Computed values

trigonal In2Al2AsBi3 (space group P3m1) was studied in PBEsol, where its polycrystalline shear modulus in the Voigt-Reuss-Hill approximation equals 19.51 GPa, its E_VRH equals 50.88 GPa, its c11 equals 70.82 GPa, its c12 equals 33.39 GPa, its c13 equals 23.55 GPa and its c33 equals 87.39 GPa. orthorhombic Ta6MoRh (space group Cmmm) (same cell size and shape as V6MoRh) was studied in HSE06, where its calculated band gap equals 0.00 eV. Within LDA, cubic La4Sb3As (space group Pm-3m) is found to have a polycrystalline shear modulus in the Voigt-Reuss-Hill approximation of 34.99 GPa, an E_VRH of 88.80 GPa, a maximum zone-centre phonon frequency ω_max of the modelled cell of 153.1 cm⁻¹, a mixing energy relative to LaSb and LaAs in the Fm-3m structure of 33.03 meV per atom, a polycrystalline Poisson's ratio ν (Hill average) of 0.269 and a speed of sound (longitudinal, polycrystalline) of 4.115 km s⁻¹. Within r2SCAN, fluorite thorium dioxide (uniaxial strain ε = -1.5% along [111]) (remark: without LO-TO splitting) is found to have a highest-frequency Γ mode without LO–TO splitting of 458 cm⁻¹. As measured, ThO2 (Fm-3m) has a highest zone-centre phonon of 466 cm⁻¹ (by Raman spectroscopy, on a single crystal).